r2SCAN+rVV10 gives the samarium bismuth oxide Sm₃BiO₆ [Ia3̄] a ΔEf of -3.14 eV per atom. r2SCAN meta-GGA gives the cesium silver niobium selenide Cs₂AgNbSe₄ [Fddd] a r2SCAN electronic dielectric constant of 4.39. r2SCAN meta-GGA predicts that Sc11Pt4Al9 [Cmmm] has a net magnetization of 0.00 Bohr magnetons per atom. G0W0 from r2SCAN (with r2SCAN's spin-orbit coupling added) gives the indium gallium oxide In₂Ga₄O₉ [P3̄c1] a minimum vertical band gap from one-shot GW with spin-orbit coupling of 4.24 eV and a calculated offset of the smallest direct gap above the band gap in G0W0 with SOC of 0.09 eV. r2SCAN meta-GGA gives NeNi₃₂Ge₁₆Si₁₆ [P1] (NSP calculation) a calculated band gap of 0.00 eV. r2SCAN meta-GGA predicts that the (2 1 1) face of magnesium niobium oxide MgNb₂O₆ [P4₂/mnm] has a surface formation energy of 1.18 J/m2. r2SCAN+rVV10 predicts that the yttrium titanium germanide YTiGe [I4/mmm] has a ΔEf of -0.83 eV per atom. r2SCAN+rVV10 predicts that the indium aluminum phosphide In₇AlP₈ [F4̄3m] has a net magnetization of 0.00 Bohr magnetons per atom. r2SCAN+rVV10 gives La₄Sb₃O₄ [Amm2] a G of 37 GPa and a Young's modulus E of 95 GPa. r2SCAN meta-GGA gives ScZr4S8 [R-3m] a volumetric mass density of 3.99 g/cm^3, an energy relative to competing phases of 6 meV atom⁻¹, an atomisation energy per atom of 5.79 eV per atom and a D(EF) of 0.34 per eV per atom. As measured, Ga2AlN3 (alloy, P63mc) has a band gap of 4.09 eV (film, photoluminescence peak). HSE06 hybrid DFT gives the gallium aluminum nitride Ga₂AlN₃ [Imm2] a calculated direct band gap of 3.79 eV and a calculated Eg (with SOC) of 3.78 eV. r2SCAN+rVV10 gives the lead cobalt tin telluride Pb₂₃CoSn₈Te₃₂ [Cm] a ΔEf of -0.40 eV per atom. r2SCAN meta-GGA predicts that the (1 0 2) face of strontium nickel germanide SrNi₂Ge₂ [I4/mmm] (NSP calculation) has a work function of 3.83 eV. r2SCAN+rVV10 gives the strontium bismuth phosphide Sr₃BiP [P2₁/c] a G of 18 GPa and a Young's modulus E of 46 GPa. r2SCAN+rVV10 predicts that CuGa2Te4 [I-42m] has a G of 17 GPa and a Young's modulus E of 45 GPa. r2SCAN+rVV10 gives the yttrium gallium selenide Y₆GaSe₅ [C2/m] a G of 48 GPa and a Young's modulus E of 120 GPa. r2SCAN meta-GGA predicts that the (0 0 1) face of calcium nickel silicide CaNi₂Si₂ [I4/mmm] (NSP calculation) has a surface formation energy of 1.41 J/m2. HSE06 hybrid DFT gives Ag₂SiTeS₂ [Imm2] a calculated band gap of 1.72 eV. r2SCAN meta-GGA predicts that the mercury nickel oxide HgNiO₂ [R3̄m] has a Wulff shape elongation of 2.35, a particle flatness (Wulff model) of 1, a Wulff area fraction of the main facet family of 100 %, an average surface energy of the equilibrium crystal shape of 0.516 J/m2 and a formation energy at a particle size of 5 nm of -0.712 eV per atom. r2SCAN+rVV10 predicts that Heusler Fe₂VAl (1 1 0) (NSP calculation) has a work function of 4.87 eV. r2SCAN meta-GGA predicts that MoGeAs [C2/m] has a ΔEf of -0.16 eV per atom. r2SCAN meta-GGA predicts that SrLaPt2P2 [P63/mmc] has a volumetric mass density of 8.69 g/cm^3, an energy relative to competing phases of -3 meV atom⁻¹, an atomisation energy per atom of 5.39 eV per atom and a D(EF) of 0.21 per eV per atom. the RPA on parting layers (on PBEsol's orbitals, with rev-vdW-DF2's spacing and relaxation) gives β-PbO [Pbcm] an ACFDT-RPA exfoliation energy E_exf of 19.4 meV/Å². r2SCAN+rVV10 gives Ra₄GeSiSe₈ [Pmc2₁] a net magnetization of 0.00 Bohr magnetons per atom. RPBE gives the (1 1 2) face of scandium nickel carbide Sc₃NiC₄ [Immm] a DFT (RPBE) adsorption energy for O* of -1.571 eV. r2SCAN+U gives MgV3O8 [P21/c] (remark: the magnetic order is undecided) a net magnetization of 0.08 Bohr magnetons per atom. r2SCAN+rVV10 gives a neutral Hg monovacancy in magnesium mercury telluride Mg₂HgTe₃ [Cc] (Hg-rich) an E_form of 2.34 eV. In the lab, NbTe2 (C2/m) shows a volume of 26.20 Å³/atom (diffraction). r2SCAN+rVV10 predicts that the niobium telluride NbTe₂ [P2₁/m] (NSP calculation) has an average volume per atom of 27.5 A^3/atom. r2SCANh gives the zirconium titanium molybdenum oxide Zr₃TiMo₈O₃₂ [C2] a calculated Eg (with SOC) of 3.91 eV, a volumetric mass density of 4.76 g/cm^3 and an energy relative to competing phases of 23 meV atom⁻¹. r2SCAN meta-GGA gives Cd₂Ge₂AsP₃ (3 0 1̄) [C2] (remark: on (30−1), C next to Ge, H to P) an adsorption energy ΔE_ads of CH₄ dissociated into neighboring fragments, calculated with r2SCAN of -0.77 eV. In the lab, Ba2DySbO6 (Fm-3m) shows a band gap of 4.52 eV (UV-Vis reflectance). HSE06 hybrid DFT gives double perovskite Ba₂DySbO₆ (remark: 4f levels left out) a calculated direct band gap of 5.61 eV. r2SCAN+U+rVV10 gives the manganese titanium selenide MnTiSe₄ [P2/m] a net magnetization of 0.52 Bohr magnetons per atom.